Crystal & Space group & System & Method & Remark & Volume [Å³ per atom] & experiment \\
\hline
Ca2NiWO6 & I4/m & - & r2SCAN & - & 11.5 & Ca2NiWO6 (P21/c): volume = 11.50 Å³/atom (diffraction) \\
NiPtTi$_{2}$Ge$_{2}$ & P-4m2 & - & SevenNet-l3i5+D3(BJ) (machine-learned potential) & - & 15.9 & - \\
CoAl$_{2}$ & P4/mmm & - & EAM (force field) & doubtful: the cell's symmetry or starting geometry may have kept it from a lower structure & 16.9 & - \\
Al$_{2}$GaN$_{3}$ & Cm & +1.2% biaxial strain in the (001) plane & CHGNet 0.3.0 (machine-learned potential) & - & 11.1 & - \\
Al$_{4}$TeSe$_{2}$S & P3m1 & -0.75% biaxial strain in the (0001) plane & PBE+D2 & - & 24.9 & - \\
cuprous oxide (Cu$_{2}$O) & R-3m & +2.4% uniaxial strain along [1-100] & PET-OMAD-S (machine-learned potential) & - & 21.3 & unstrained Cu2O (Pn-3m): volume = 12.96 Å³/atom (diffraction) \\
fcc Ca & Fm-3m & at 2 GPa & PBE & - & 38.3 & Ca (Fm-3m) at ambient pressure: volume = 43.34 Å³/atom (diffraction) \\
NiFeB$_{2}$ & I-4m2 & +1.2% biaxial strain in the (100) plane & PET-OMat-S (machine-learned potential) & - & 8.1 & - \\
Ca2Hg3Ge & R-3m & - & SevenNet-0 (machine-learned potential) & - & 25.4 & - \\
GeSn$_{5}$N$_{8}$ & Pm & - & PBE & - & 16.2 & - \\
iron (Fe) & Fm-3m & - & PBEsol & doubtful & 9.9 & volume = 11.58 Å³/atom (diffraction) \\
AlGa$_{3}$As$_{3}$P & Amm2 & - & PBEsol & - & 22.1 & - \\
Mg4TeSeS2 & Cm & - & r2SCAN & - & 25.9 & - \\
WTiZnO$_{6}$ & Cm & - & PET-OMat-S+D3(BJ) (machine-learned potential) & - & 12.0 & - \\
KYSn2O6 & Amm2 & started as Amm2 & r2SCAN & - & 13.3 & - \\
Ge$_{3}$Si$_{5}$ & Cm & at 2 GPa & GFN1-xTB (tight binding) & - & 22.3 & - \\